ScHf₄TaGe₄ (Pm) by r²SCAN => modulus of rigidity (G) 92 GPa, Young's modulus (Y) 228 GPa
Ta₃MoS₈ (Cm) by Meep, on r²SCAN+rVV10 => polarization extinction ratio (PER) of the wire grid at 365 nm 19.5 dB, transmittance of the wire-grid polariser at a wavelength of 365 nm 71 %
Rb₂BaO₂ (102̄) surface (P2₁/c) by r²SCAN => E_surf 0.3 J m⁻²
Tb₃Sb₂Te (C2/c) by r²SCAN+rVV10 (remark: 4f moments left out) => net magnetic moment μ 0.0 μ_B/atom
AlN by HSE => HSE06 lattice thermal conductivity in the a direction at 300 K from the phonon BTE 351.14 W m⁻¹ K⁻¹, κ_lat along the b axis at 300 K from the phonon Boltzmann equation in HSE06 351.14 W m⁻¹ K⁻¹, lattice thermal conductivity along the c axis at 300 K (BTE, HSE06) 314.64 W m⁻¹ K⁻¹, phonon MFP at 50% of cumulative κL at 300 K from the HSE06 Boltzmann transport equation 275.2 nm, direction-averaged LTC in the isotopically pure limit at 300 K (phonon BTE at the HSE06 level) 339.30 W m⁻¹ K⁻¹, relative contribution of four-phonon processes to the scattering of heat-carrying modes at 300 K, from the Boltzmann transport equation with HSE06 2.1 % [measured: thermal conductivity = 285 W/(m K) (295 K), thermal conductivity = 170 W/(m K) (packaging ceramic)]
Sb₃AsTe₃ (R3̄m) by r²SCAN+rVV10 => modulus of rigidity (G) 22 GPa, Young's modulus (Y) 55 GPa
NbO2I (Pnma) by r²SCAN+D4 => K0 40 GPa
SrAuAs (P63/mmc) by r²SCAN => a-axis plasma frequency 1.50 eV, plasma frequency along the b axis 1.50 eV, plasma energy along the c direction 0.43 eV
MgNb4VO12 (P1) by Boltzmann equation in r²SCAN+U (remark: without scattering by spins) => κ_lat anisotropy ratio (max/min) at 300 K from BTE calculations using r2SCAN with a Hubbard U correction 1.57, minimum over directions of the lattice thermal conductivity κl at 300 K from Boltzmann transport using r2SCAN with a Hubbard U correction 4.45 W m⁻¹ K⁻¹, average lattice thermal conductivity at 300 K from the Boltzmann transport equation with r2SCAN+U 5.84 W m⁻¹ K⁻¹
Fe5Sn (P-3m1) by r²SCAN => highest magnetic moment on any atom 2.87 Bohr magnetons, Js 1.93 T, magnitude of the spin polarization at the Fermi level 36 %, lowest energy among non-FM spin configurations, referenced to FM 70 meV per magnetic atom
BiScTe3 (R3m) by HSE => calculated band gap 1.5 eV
Bi₄O₇ (P1̄) by HSE06, with r²SCAN's spin-orbit correction => calculated bandgap of the photodiode absorber 2.15 eV